Q: What does PBE give for La2SSe2 in P-6m2, no. 187 (under biaxial strain of -1.2% in the (10-10) plane)?
A: The minimum optical phonon frequency ω_min at the Γ point (imaginary modes negative) is -45.57 cm^-1.

Q: What does SevenNet-l3i5 (machine-learned potential) give for rock-salt YSe (at a pressure of 1 GPa)?
A: The mean atomic volume is 24 Å³/atom.
As measured, YSe (Fm-3m) at ambient pressure has a volume of 23.19 Å³/atom (diffraction).

Task: estimate the GW (G0W0 from PBE) result for NaAgCl2 in P4/mmm (+2.4% biaxial strain in the (110) plane).
Answer: theoretical energy gap 2.9 eV

Task: estimate the SevenNet-l3i5 (machine-learned potential) result for ZnMn2Se4 in Fd-3m (+0.5% uniaxial strain along [001]).
Answer: strain energy per atom 0.043 meV per atom and σ (uniaxial, tension positive) 0.102 GPa

Q: What does r2SCAN give for B20 RuSi?
A: The heat of formation is -0.7 eV atom⁻¹.
Measurements on RuSi (phase not stated) find a formation enthalpy of -15.9 kcal/mol (298 K).

Q: What does PBEsol give for Mo2VLu in P2/m, no. 10 (using the ScVMo2 cell parameters)?
A: The nearest-neighbor distance averaged over all atoms is 2.640 Å and the mean bond length between the Lu site and its 14 nearest neighbours is 2.932 Å.

Q: What does LDA give for TiNbTaN3 in P-62m, no. 189 (remark: doubtful: it includes the strain energy of another functional's geometry)?
A: The energy difference ΔE with respect to the P-6 ordered configuration is -3.638 meV per atom.

Q: What does MACE-MPA-0 (machine-learned potential) give for orthorhombic CsPbBr3 in Pnma?
A: The heat of formation is -1.5 eV atom⁻¹.

Q: What does r2SCAN give for SnGe3 in P-6m2, no. 187 (under biaxial strain of -1% in the (0001) plane)?
A: The strain energy per atom is 2.676 meV per atom and the average in-plane stress (tensile positive) is -1.508 GPa.

Task: estimate the HSE06 result for ABW-type AlCsSiO4 ([010]–[001] shear strain: +1.2%).
Answer: theoretical minimum direct band gap 6.442 eV

Q: What does PBEsol give for 33R-SiC (ε_[0001] = +0.8%, uniaxial)?
A: The cell length a is 3.077 Å, the unit-cell edge length c is 83.75 Å, the density ρ is 3.200 g/cm³, the nearest-neighbor distance averaged over all atoms is 1.887 Å, the min. C–1NN distance is 1.886 Å and the longest C–X distance (X = first-shell neighbor) is 1.905 Å.
Experiment gives unstrained SiC (33R, R3m) a = 3.08, c = 83.1 Å. Experiment gives unstrained SiC (carborundum) a density of 3.17 g/cm³.

Q: What does LDA give for Al5P2As2Sb in I-4m2, no. 119?
A: The Debye temperature from elastic wave velocities is 399.7 K.